| Formula | Space group | Case | Method | Remark | Calculated bandgap [eV] | experiment |
|---|---|---|---|---|---|---|
| MoRu$_3$ | #194 | - | HISS | - | 0.00 | - |
| Hg$_2$SeTe$_5$Zn$_4$ | #156 | - | B3PW91 | - | 0.99 | - |
| Ca$_2$HfO$_6$Sn | #12 | - | HSE06 | - | 5.87 | - |
| RbMgN3O6 | R3 | - | LDA | - | 2.58 | - |
| kesterite-type Cu$_2$MgSe$_4$Sn | - | applied [110]–[001] shear of +3% | B3LYP | - | 1.21 | - |
| Cl$_3$CsRb$_2$ | #164 | - | LDA | - | 4.44 | - |
| HfNiSi$_3$Ti | #38 | - | PBEsol | - | 0.00 | - |
| W4S3Se5 | P3m1 | - | HSE06+D3(BJ) | - | 1.04 | - |
| AlFeNiTi | #216 | - | HSE06 | doubtful | 0.00 | - |
| C5Si3 | Amm2 | - | HSE06 | doubtful | 0.51 | - |
| SrCaSn3O8 | Cm | - | LDA | - | 2.45 | - |
| L12 PtPd3 | Pm-3m | - | HISS | - | 0.00 | - |
| AgCuLa$_2$Si$_2$ | #187 | - | MS-PBEl | - | 0.00 | - |
| AlC$_2$RuTi$_4$ | #187 | constrained to the Zr$_4$RuAlC$_2$ lattice | PBEsol | - | 0.00 | - |
| Al$_3$As$_2$N | #119 | +4.5% (001) biaxial strain | GW (G0W0@r²SCAN) | - | 1.71 | - |
| C$_4$TaWZr$_2$ | #10 | constrained to the TaWV$_2$C$_4$ lattice | HISS+SOC | - | 0.00 | - |
| AgBeCuGeSe$_4$ | #82 | - | vdW-DF3-opt2 | - | 0.00 | - |
| AlNi$_2$SbZr$_2$ | #122 | - | PBEsol+DMFT | - | 0.41 | - |
| rock salt GaN | #225 | - | HSE06 | - | 1.87 | GaN (hexagonal): band gap 3.4 eV (298 K, direct, approximate) |
| alpha-MgO$_4$S | - | under 2.5 GPa pressure | PBEsol+D3 | - | 5.88 | - |
| Ga$_4$InSb$_5$ | #160 | - | HSE06 | - | 0.41 | - |
| IrRh$_2$Zn | #65 | - | SCAN+rVV10 | - | 0.00 | - |
| C$_3$Si$_2$Zr | #25 | - | HSE03 | - | 0.66 | - |
| Ba$_2$Br$_2$HgO$_2$ | #12 | - | HSE06 | - | 4.91 | - |
| AcBLi$_2$S$_4$ | #121 | - | HSE06 | - | 2.83 | - |
| CuCNSe | P63mc | - | RS-DDH | - | 3.51 | - |
| wurtzite BeO | #186 | under 4 GPa pressure | DD-r²SCANH | - | 11.72 | BeO (wurtzite, P63mc) at ambient pressure: band gap 10.6 eV |
| PtCu2Al3 | Cmmm | - | PBEsol | - | 0.00 | - |
| AlIn$_3$Te$_4$ | #221 | - | LDA | - | 0.00 | - |
| MoNbSiTi | #99 | constrained to the TiNbMoGa lattice | HSE06 | - | 0.00 | - |
| KNa4CuO2Se | P4/mmm | +1.5% uniaxial strain along [001] | HSEsol | - | 2.68 | - |
| As$_4$BIn$_4$Sb | #160 | under 3 GPa pressure | HSE06 | - | 0.00 | - |